Ge3C [P-4m2] by GFN1-xTB (tight binding) -> lowest optical-branch frequency at the BZ center (negative for an imaginary mode) 77.53 cm⁻¹
In₅NP₃As [Cm] by PBE+D3(BJ) (remark: doubtful: it includes the strain energy of another functional's geometry) -> E_form -0.07 eV/atom
CdZnGeO₄ [Imma], ε_biax = +1% in the (010) plane by DFT (PBEsol) -> maximum distance from O to its first-shell neighbors 2.225 Å, ε_zz (z normal to the (010) plane) -1.060 %
SiSn [R3m] by DFT (PBEsol) -> lattice parameter a 4.220 Å, c-axis length 52.17 Å, calculated density 4.543 g cm⁻³, average nearest-neighbor distance 2.526 Å
VNb [P21/m] by DFT (PBEsol) -> electronic DOS in a window of about ±0.2 eV centered on the Fermi energy 1.553 states/eV per atom, average electron speed at the Fermi level 3.180 10⁵ m/s
GaAlNP [Pmm2] by DFT (PBE) -> mean atomic volume 15.5 Å³ per atom
Li2TlIn [F-43m] by AM05 -> mean atomic volume 20.3 Å³ per atom
TaNb₂VN₄ [R3m], at 4.5 GPa by SCAN -> mean atomic volume 10.2 Å³ per atom
La3LuO6 [Pm] by DFT (PBEsol) -> mean atomic volume 15.2 Å³ per atom
MgSiN₂ [P3m1] by PET-OMat-S+D3(BJ) (machine-learned potential) -> mean atomic volume 10.8 Å³ per atom
Fe [Fm3̄m], FM by DFT (PBE) (remark: doubtful) -> maximum local spin moment 1.105 μ_B; vs experimental value: Fe (fcc, Fm-3m): ordered moment 0.7 μB (for Fe, metastable fcc phase)
As2S3 [P-1] by PBE+D3(BJ) -> maximum distance from S to its first-shell neighbors 2.304 Å
In₃GaSe₃S [P3m1] by PBE+D3(BJ) -> calculated energy gap 0.41 eV
rock-salt CaO [Fm-3m], +1% biaxial strain in the (001) plane by rigid-ion Morse (force field) -> mean atomic volume 13.8 Å³ per atom; vs experimental value: unstrained CaO (Fm-3m): volume 13.92 Å³/atom (298 K, diffraction)
Hf₄TiCN₄ [R3m], -4.5% biaxial strain in (0001), no Poisson relaxation by DFT (PBEsol) -> electronic DOS in a window of about ±0.2 eV centered on the Fermi energy 0.275 states/eV per atom, energy relative to the unstrained structure 103.1 meV per atom, avg. in-plane stress (+ = tension) -36.20 GPa
AlNbO₄ [P4̄m2] by HSEsol -> calculated energy gap 3.60 eV
AlBiO₄ [P6₃mc] by HSE03 -> calculated energy gap 1.99 eV
HgO [P3₁21] by MACE-MPA-0 (machine-learned potential) -> Debye temperature (elastic) 149.0 K
TaMo₂CuAl₇ [Cm] by DFT (PBE) -> mean atomic volume 15.2 Å³ per atom
K₂BiNbS₆ [P4/m], at 6 GPa by AM05 -> calculated energy gap 0.00 eV
Ag2Nb3S6Te [Amm2] by DFT (r2SCAN) -> mean atomic volume 19.7 Å³ per atom
RbAu₄Cd₆ [P6̄m2] by PET-OMat-S (machine-learned potential) -> stiffness matrix element C44 14.34 GPa, Hill-averaged Poisson ratio 0.381, speed of sound (longitudinal, polycrystalline) 2.648 km/s, polycrystalline transverse sound velocity 1.162 km/s, Debye temperature (elastic) 135.6 K
Cd2SeTe [P-4m2] by Stillinger-Weber (force field) -> G_Hill 24.34 GPa, VRH Young's modulus 62.35 GPa, stiffness matrix element C11 80.79 GPa, stiffness matrix element C12 25.83 GPa, stiffness matrix element C13 34.88 GPa, stiffness matrix element C33 73.92 GPa
TaNbN₂ [Cm], ε_biax = -3% in the (010) plane by DFT (r2SCAN) -> mean atomic volume 12.7 Å³ per atom